Calculated properties

Ti2VWSi8 (space group C222), -3% isotropic strain within the (001) plane / CHGNet 0.3.0 (machine-learned potential) / ΔE vs. the undeformed cell: 18.69 meV per atom / average in-plane normal stress (+ tensile, − compressive): -7.878 GPa
Sc3NiSi3 (space group C2/m), -3% isotropic strain within the (001) plane / MACE-MPA-0 (machine-learned potential) / ΔE vs. the undeformed cell: 19.69 meV per atom / average in-plane normal stress (+ tensile, − compressive): -6.560 GPa
Cd3SeTe2 (space group I-4m2), -3.6% [100] uniaxial strain / bond-order (force field) / average volume per atom: 31.3 A^3/atom
zinc-blende mercury(II) selenide, under 2 GPa / HSEsol / calculated band-gap energy: 0.00 eV [experiment: HgSe (F-43m) at ambient pressure: band gap = 0.0 eV (zero-gap material)]
silicon(IV) oxide (space group P1), -3.6% isotropic strain within the (001) plane / non-SCC DFTB (tight binding) / ΔE vs. the undeformed cell: 7.209 meV per atom / average in-plane normal stress (+ tensile, − compressive): -2.071 GPa
BaTiO3 (space group Amm2), -2% biaxial strain in the (001) plane / GW (G₀W₀@PBE) / calculated minimum direct band gap: 4.332 eV [experiment: unstrained BaTiO3 (tetragonal, P4mm): smallest direct gap = 3.05 eV (single crystal, 298 K, from k^2 extrapolation, optical absorption edge)]
Mg2ZrSiP4 (space group I-4), at 10 GPa / WC / near-Fermi-level density of states (DOS, window half-width ≈ 0.2 eV): 0.460 states/eV per atom
Ir4Cd (space group R-3m) / GGA-PBEsol / near-Fermi-level density of states (DOS, window half-width ≈ 0.2 eV): 0.900 states/eV per atom
Ba3SrMo4O16 (space group P1), +1.5% (010) biaxial strain, out-of-plane dimension fixed / GGA-PBEsol (remark: doubtful) / effective mass of electrons: 2.32 m_e
Zr2PtNi (space group P4/mmm) / WC / formation energy per atom: -0.65 eV per atom
Ta2VSi3C6 (space group P3m1) / GGA-PBE / calculated band-gap energy: 0.00 eV
WTaTe4 (space group P-3m1) / PW91 (remark: doubtful: it includes the strain energy of another functional's geometry) / formation energy per atom: -0.20 eV per atom
willemite-II Si3N4 (space group I-43d) / GGA-PBE / lowest ω_opt(Γ) (< 0 if imaginary): 276.3 cm^-1 / relative permittivity ε_r (electronic contribution, averaged over directions): 4.707 [experiment: Si3N4 (P63/m): electronic permittivity = 4]
YRe2SiC (space group Cmcm), +0.75% [100] uniaxial strain / GGA-PBEsol / longest C–X distance (X = first-shell neighbor): 1.930 Å / mean transverse normal strain: -0.231 %
YCo6Ga6 (space group Immm) / GGA-PBE / magnetic moment: 0.23 μB per atom
TaNb5N6 (space group P-6m2), under 10 GPa / SevenNet-0 (machine-learned potential) / average volume per atom: 10.6 A^3/atom